DFT results

r²SCAN gives Ge₂La₂NSc₂ [I4/mmm] a unit-cell parameter a of 4.407 angstrom, a lattice parameter c of 15.99 angstrom, a volumetric mass density of 5.637 g/cm3, an average nearest-neighbour interatomic distance of 2.557 angstrom and an average distance from N to its 4 nearest neighbors of 2.203 angstrom.

GGA-PBEsol gives MgNi₃(0001) surface [P6₃/mmc] (t_film = 4.1 Å) a computed energy gap of 0.00 eV.

PBE0 gives CoIn₃Y₈ [P6₃mc] (remark: doubtful) a computed largest eigenvalue gap in the neighborhood of the Fermi level of 0.248 eV and a computed energy gap between occupied and unoccupied states of 0.248 eV.

GGA-PBEsol predicts that Bi substituting for Si in C₂SiTi₂W [P6₃/mmc] (1 of 8 replaced) has a D(E) averaged from about 0.4 eV below to about 0.4 eV above EF of 0.482 states/eV per atom.

r²SCAN gives Cu₂Se₃Si(010) surface [Cc] (t_film = 17.4 Å) an average nearest-neighbour interatomic distance of 2.308 angstrom, a height difference between the highest and lowest nuclei in the film of 16.25 angstrom and a minimum interatomic distance of 2.247 angstrom.

WC predicts that CsCl-type iron monoaluminide has a D(E) averaged from about 0.4 eV below to about 0.4 eV above EF of 1.135 states/eV per atom, a spin polarisation near the Fermi level of -64.73 % and a largest on-site spin moment of 0.741 μB. In the lab, it shows an ordered moment of 0 μB (for Fe).

DFT-LDA predicts that CaRh₂Y(110) surface [P4/mmm] (t_film = 4.8 Å) has a work function Φ of 2.76 eV.

PET-OMAD-S (machine-learned potential) predicts that CN₄Ti₅ [I4/mmm] has a volume of 9.4 Å³/atom.